Compound, Space group, System, measured, Functional, Result
BaAlBO3F2, P63/m, at 4 GPa, BaAlBO3F2 (P63/m) at ambient pressure: volume = 12.12 Å³/atom (diffraction), PET-OMAD-S (machine-learned potential), volume 11.4 Å³ per atom
Ti2GaN, P6_3/mmc, -, -, PET-MAD-S 1.6 (machine-learned potential), volume 12.9 Å³ per atom
cuprite (dicopper oxide), -, +4.5% shear strain between [110] and [001], "unstrained Cu2O (cuprite, Pn-3m): band gap = 2.06 eV, hole mass = 0.575 m_e (time-resolved cyclotron resonance)", HSE06, calculated smallest direct gap 1.912 eV; hole mass (harmonic mean over directions) 0.542 m_e; energy relative to the unstrained cell 1.064 meV/atom; shear stress 0.599 GPa
NiPt3, P4/nmm, -, -, r²SCAN, density of states within about 0.2 eV of the Fermi level 1.295 states/eV per atom; spin polarisation near the Fermi level -17.11 %; largest spin moment on one atom 0.817 μB